Computed values

PBEsol predicts that wolframite-type MgWO4 (P2/c) (+1.5% uniaxial strain along [100], other dimensions held) has a static dielectric constant of 13.9. In experiments on unstrained MgWO4 (P2/c), the static permittivity is 18 (298 K, component eps11, 5-500 kHz).
PET-MAD-S 1.6 (machine-learned potential) gives KCdFBrCl (P1) a volume of 26.9 Å³ per atom.
r2SCAN+rVV10 predicts that PbS (Cmcm, orthorhombic) has a volume of 25.9 Å³ per atom. Experiment gives PbS (Fm-3m) a volume of 26.15 Å³/atom (diffraction).
PBEsol gives RbLiHgTe2 (I-4m2) a volume of 31.1 Å³ per atom.